formula, symmetry, case, theory, remark, volume [Å³/atom], experimental value
La2LuAlO6, "C2/m, monoclinic", uniaxial [001] strain of -1.6%, r2SCAN, -, 12.7, -
cubic pyrochlore Pb2Nb2O7, -, -1.6% (001) biaxial strain, PET-OMAD-S (machine-learned potential), -, 13.7, -
SnSiO4, "P2_12_12, orthorhombic", -, PBEsol, -, 9.7, -
Mo2VN3, P-6, -, PBEsol, -, 10.0, -
Cd3SSe2, "P-3m1, trigonal", -, PBE, -, 22.7, -
Na6MgO4, P63mc, -, PBE, -, 13.7, -
InGaCuO4, R3m, +1.5% uniaxial strain along [11-20], PET-OMat-S (machine-learned potential), -, 12.0, -
TaNbW2Se8, Pmm2, -1.6% biaxial strain in the (010) plane, rev-vdW-DF2, -, 20.8, -
MgCr4S8, R3m, -, MACE-MPA-0 (machine-learned potential), doubtful, 18.7, -
NbWSi4, C2/m, -0.75% uniaxial strain along [010], PBE, -, 14.2, -
tungsten silicide (WSi2), "Fm-3m, cubic", -, PET-OMat-S (machine-learned potential), -, 17.1, WSi2 (I4/mmm): volume 13.48 Å³/atom (diffraction)
HgZnSe2, "P3m1, trigonal", "P3m1 ordered phase, 12% dissimilar pairs", PET-OMAD-S+D3(BJ) (machine-learned potential), -, 24.6, -
trigermanium tetranitride (Ge3N4), "I-43d, cubic", -, PBEsol, -, 11.3, -
Hf2NbN3, "P-3m1, trigonal", -, PET-MAD-S 1.6 (machine-learned potential), -, 11.4, -
β-elemental tin, -, +3% (001) biaxial strain, PBEsol, -, 27.8, "unstrained Sn (I41/amd): volume 27.06 Å³/atom (298 K, diffraction)"
Co3Pd, "P4/mmm, tetragonal", -, PBEsol, -, 11.5, -